Simulation summary

[Boltzmann equation in the hybrid HSE06] Hg₂CdTe₃ in Cc: HSE06 average phonon linewidth-to-frequency ratio at 300 K = 5.5 %
[r2SCAN] Sc₆GeSe₅ in Pmmm: formation enthalpy = -1.70 eV atom⁻¹
[PBEsol, with HSE06's band energies] CdGaAsS in R3m (remark: not converged): magnitude of the thermoelectric power α for hole doping of 10¹⁸ cm⁻³ within that model = 330 μV/K
[r²SCAN, from the optical spectrum] Ba4Ta25O40 in P2/m: plasma frequency of the conduction electrons = 1.99 eV
[r2SCAN] Sc₂RuSi₂ in C2/m: shear modulus μ = 76 GPa, E-modulus = 190 GPa
[r2SCAN] AuCu3-type YSn3 in Pm-3m, (221) surface: specific surface energy = 0.50 J m⁻²
[PBEsol, with the gap widened to HSE06's] KMgP in P4/nmm: high-frequency dielectric constant with the band gap corrected to the HSE06 value = 5.4, static dielectric constant with the band gap corrected to the HSE06 value = 10.9
[HSE06] ordered CdSe₀.₅S₀.₅ in P4̄m2: formation enthalpy = -0.76 eV atom⁻¹
[r2SCAN] TaSiAs in P4/nmm: mass per unit volume = 9.76 g/cm3, E_compound − E_competing phases = -49 meV atom⁻¹, DOS(E_F) = 0.24 per eV per atom
[the bands' velocities (r²SCAN, with PBEsol's spin-orbit correction)] Ta₂NbAu₂ in I4/mmm: r²SCAN intraband plasma frequency with spin-orbit coupling correction, if any = 4.03 eV
[r2SCAN] ordered ScSe₀.₇₅S₀.₂₅ in Pm3̄m: bulk modulus = 92 GPa
[r2SCAN] NbRu₃C in Pm3̄m: formation enthalpy = -0.05 eV atom⁻¹
[r2SCAN] Ca2InOsO6 in P21/c: formation enthalpy = -2.25 eV atom⁻¹
[r²SCAN+rVV10] (1 0 0) zinc-blende gallium antimonide surface: specific surface energy = 0.88 J m⁻²
[r2SCAN] Sr4Al6WO16 in I-43m: volume = 16.0 Å^3/atom [measured: volume = 15.48 Å³/atom (diffraction)]
[HSE06] GeSi7 in P-43m: calculated minimum vertical gap between the valence and conduction bands = 0.96 eV, mass per unit volume = 2.73 g/cm3, E_compound − E_competing phases = 6 meV atom⁻¹
[r2SCAN] LiSc₄Ge₄ in Pnma: shear modulus μ = 55 GPa, E-modulus = 134 GPa
[r²SCAN with independent particles and HSE06's gap] antimony trisulfide in Pnma: spread of the absorption onset energy E_onset between polarisations = 0.07 eV, IPA optical dielectric constant = 12.74, photovoltaic efficiency limit for an absorber thickness of 500 nm = 22.6 %, absorption coefficient at 589 nm = 7.31 per μm [measured: electronic permittivity = 7.2 (in the basal plane, 320 K, infrared reflectance)]
[an optimally tuned hybrid with spin-orbit coupling] Na3AlAs2 in Ibam: calculated bandgap = 2.10 eV
[phonons alone in r²SCAN, at 300 K] Zr₃ZnN in Cmcm: mean free path of conduction electrons at 300 K with the r2SCAN meta-GGA = 3.4 nm
[perturbation theory (r²SCAN)] Bi3Mo2AsO12 in P1: AMSET input high-frequency relative permittivity = 5.4
[Boltzmann equation in r²SCAN+U+rVV10] Ca₂VCl₆ in C2/m: off-diagonal share of the phonon thermal conductivity at 300 K in an r2SCAN+U BTE calculation = 5.00 %, κ_L,max/κ_L,min (300 K, r2SCAN+U+vdW) = 8.1, frequency-normalised mean phonon broadening at 300 K in r2SCAN+U with van der Waals interactions = 2.5 %
[vdW-DF3-opt2] NbSe2 in P63mc: net spin moment = 0.00 μ_B/atom
[r²SCAN, from the optical spectrum] delta-AuSn in P6₃/mmc: plasma frequency of the conduction electrons = 7.39 eV
[r²SCAN+rVV10] (0 0 1) Sr₂Sc₂Sn₂O surface in I4/mmm: specific surface energy = 0.49 J m⁻²
[r2SCAN] Hf4AlP in P4/mcc, (101) surface: specific surface energy = 2.05 J m⁻²
[r2SCAN] Pd3Sn2As in Cmc21: mass per unit volume = 9.23 g/cm3, E_compound − E_competing phases = 27 meV atom⁻¹, cohesive energy = 4.06 eV atom⁻¹, DOS(E_F) = 0.31 per eV per atom
[r²SCAN+rVV10] DySiO in R3̄m: shear modulus μ = 73 GPa, E-modulus = 183 GPa
[r²SCAN+rVV10] ordered Ga₀.₂₅Al₀.₇₅Sb in P4̄3m: volume = 29.0 Å^3/atom
[r²SCAN+rVV10, Reuss's bound at 300 K] Hf₂AlN MAX phase in P6₃/mmc: r2SCAN+rVV10 bulk modulus (Reuss average) at 300 K = 163.6 GPa
[Boltzmann equation in r²SCAN+rVV10, with Bi's mass set to 121.8] CaBi2Se4 in R-3m, temperature: 300, mass of: Bi, mass: 121.8: coherence fraction κ_C/(κ_P + κ_C) at 300 K from r2SCAN BTE calculations with one element's mass modified = 5.06 %, 4-phonon to total scattering rate ratio τ_4ph⁻¹/τ_tot⁻¹ for heat-carrying modes with one element's mass rescaled (phonon BTE, r2SCAN, 300 K) = 8.2 %, Λ_50 at 300 K (phonon BTE, r2SCAN, mass of one element changed) = 22.4 nm, lattice thermal conductivity along the a axis at 300 K from the Boltzmann transport equation in r2SCAN with the atomic mass of one element changed = 3.66 W/(m K), κ_l,b (300 K, BTE, r2SCAN, mass substitution on one element) = 3.66 W/(m K), phonon thermal conductivity in the c direction at 300 K from the BTE with r2SCAN force constants and one element assigned a different mass = 0.98 W/(m K)
[r²SCAN+rVV10] (1 1 3̄) Hg₈In surface in C2/m: electron work function = 4.37 eV